Simulation summary

| compound | space group | case | theory | remark | result | experiment |
|---|---|---|---|---|---|---|
| WMoSe4 | - | sheet, +2% biaxial strain in its plane | rSCAN | - | electron effective mass 0.38 m_0 | - |
| rhombohedral GaAl₂InO₆ | R3 | +3% (0001) biaxial strain | PET-OMAD-S+D3(BJ) (machine-learned potential) | - | mean atomic volume 9.9 Å³ per atom | - |
| monoclinic ordered Mg₀.₅Zn₀.₅O | Cm | -3% (001) biaxial strain | PBEsol | - | mean atomic volume 11.5 Å³ per atom | - |
| rhombohedral Ge₃SiC | R3m | -1% strain applied along the [0001] axis | PBEsol | - | average transverse strain 0.207 % | - |
| trigonal Ge₂Sc₂Te₅ | P3̄m1 | - | rev-vdW-DF2 | - | heat of formation -0.69 eV/atom | - |
| monoclinic ordered Sn₀.₅Si₀.₅O₂ | C2 | -2.4% (010) biaxial strain | PBE+D3(BJ) | - | electron effective mass 0.58 m_0 | - |
| orthorhombic TaZrHf₆N₈ | Fmm2 | - | PBEsol | - | density of electronic states g(E) within roughly 0.4 eV on either side of the Fermi level 0.263 states/eV per atom | - |
| InAlNSb | P3m1 | +1.5% shear strain between [11-20] and [1-100] | PBEsol | doubtful | average vF 4.032 10⁵ m/s; strain energy Es 0.050 meV atom⁻¹ | - |
| ReWS₃Se | - | 2D sheet | PBEsol | - | avg. NN distance rNN 2.404 Å; separation of the outermost nuclei along the surface normal 3.448 Å; cell length a 3.131 Å; cell length b 5.474 Å; average Re-site bond length (6 nearest neighbors) 2.412 Å | - |
| cubic ordered Si₀.₆₂₅Ge₀.₃₇₅ | P4̄3m | - | PBEsol | - | Poisson's ratio (Hill) 0.220; estimated Vickers hardness (empirical correlation) 8.775 GPa; isotropic aggregate VP 6.748 km/s; transverse sound velocity vt of the polycrystalline aggregate 4.045 km/s; Debye temperature from elastic constants 483.4 K | - |
| LuCu2Tl | Fm-3m | - | PBEsol | - | C44 57.76 GPa; Poisson's ratio (Hill) 0.325; isotropic aggregate VP 3.526 km/s; transverse sound velocity vt of the polycrystalline aggregate 1.796 km/s; Debye temperature from elastic constants 232.7 K | - |
| hexagonal zirconium mononitride | P6₃/mmc | - | PBEsol | - | compression modulus 244 GPa | ZrN (Fm-3m): bulk modulus 216 GPa (single crystal, from measured single-crystal elastic constants) |